DFT results

## CoLiP2O7 in C2, no. 5, element: Li
r²SCAN+U results
mean binding energy of lithium in the compound: 5.79 eV per atom
average open-circuit voltage (OCV) for full lithium removal: 5.79 V
volume change upon lithium uptake relative to the lithium-free structure: 0.0 %
average voltage for complete lithium deintercalation: 5.79 V

## monoclinic MnLi2O3, transition: Néel
r²SCAN+U fit to orders, mean field results
MFA antiferromagnetic transition temperature T_N by energy-mapping analysis: 38 K

## Ga2Eu3O7 in I4/mmm, no. 139
DFT (r2SCAN) results
calculated density: 8.09 g/cm³
E_coh: 5.43 eV per atom
total DOS at the Fermi energy: 0.98 per eV per atom

## Mn2Mg2LiTe5 in C2, no. 5
DFT (r2SCAN) results
formation energy from the elements: -0.77 eV per atom

## TiOBr in Pmmn, no. 59
r²SCAN+rVV10 results
formation energy from the elements: -2.42 eV per atom

## MnCoRuSb in F-43m
DFT (r2SCAN) results
average volume per atom: 14.3 Å³ per atom

## Mn2LiAsS in P4/nmm, no. 129
DFT (r2SCAN) results
maximum local magnetic moment: 3.97 Bohr magnetons
μ_0M_s: 0.00 T
E(lowest non-FM order) − E(FM): -416 meV per magnetic atom

## Co2CsS3 in Cmcm, no. 63
DFT (r2SCAN) results
average volume per atom: 25.4 Å³ per atom

## MnYPO in P4/nmm, no. 129
r²SCAN+rVV10 results
calculated band gap: 0.66 eV

## CeIr3B2 in P6/mmm
DFT (r2SCAN) results
bulk modulus B0: 259 GPa

## GaZnPd2Lu2 in P-62m, no. 189
DFT (r2SCAN) results
average volume per atom: 18.6 Å³ per atom

## Ag3PS4 in P63mc, no. 186
r²SCAN+D4 results
total magnetic moment per atom: 0.00 Bohr magnetons per atom

## HfHgF6 in R-3, no. 148
r²SCAN+U results
calculated band gap: 4.22 eV

## WOCl3 in P42/mnm, no. 136
r²SCAN+rVV10 results
total magnetic moment per atom: 0.00 Bohr magnetons per atom

## Ti4ScC4N in I4/m, no. 87
DFT (r2SCAN) results
formation energy from the elements: -1.14 eV per atom

## VO2(M2) in C2/m, no. 12
r²SCAN+U results
calculated band gap: 0.45 eV
expt.: band gap = 0.6 eV (give or take 0.1, in a phase that strain holds, at an unstated temperature, by infrared spectroscopy and ellipsometry, on a twinned crystal)

## CaGaAlSe4 in I-4
hybrid DFT (HSE06) results
total magnetic moment per atom: 0.00 Bohr magnetons per atom

## Pb2Li2O5 in P21/m, no. 11
DFT-PBE results
formation energy from the elements: -1.19 eV per atom

## c-Zr3N4 in I-43d, no. 220
DFT-PBE results
total magnetic moment per atom: 0.00 Bohr magnetons per atom

## KBe2BO3F2 in R32, no. 155
PBEsol, quasi-harmonic to first order results
mean linear thermal expansivity at 300 K calculated with the PBEsol functional: 22.7 ×10⁻⁶ K⁻¹
mode-averaged Grüneisen parameter at 300 K calculated with the PBEsol functional: 0.84
a-axis thermal expansion coefficient at 300 K (PBEsol): 0.2 ×10⁻⁶ K⁻¹
PBEsol thermal expansion coefficient of lattice parameter b at T = 300 K: 0.2 ×10⁻⁶ K⁻¹
axial thermal expansivity in the c direction at 300 K from DFT-PBEsol: 67.7 ×10⁻⁶ K⁻¹

## V5NiN4 in P-6m2, no. 187
DFT-PBE results
shear modulus μ: 108 GPa
Young's modulus E: 287 GPa

## Rh5TiAs in P4/mmm, no. 123
DFT (r2SCAN) results
total magnetic moment per atom: 0.00 Bohr magnetons per atom

## Nb2LiO4 in P-3m1, no. 164
DFT (r2SCAN) results
total magnetic moment per atom: 0.00 Bohr magnetons per atom

## Ac2GeBr2 in R-3m, no. 166
r²SCAN+rVV10 results
calculated density: 6.21 g/cm³
E_compound − E_competing phases: 6 meV per atom
E_coh: 4.65 eV per atom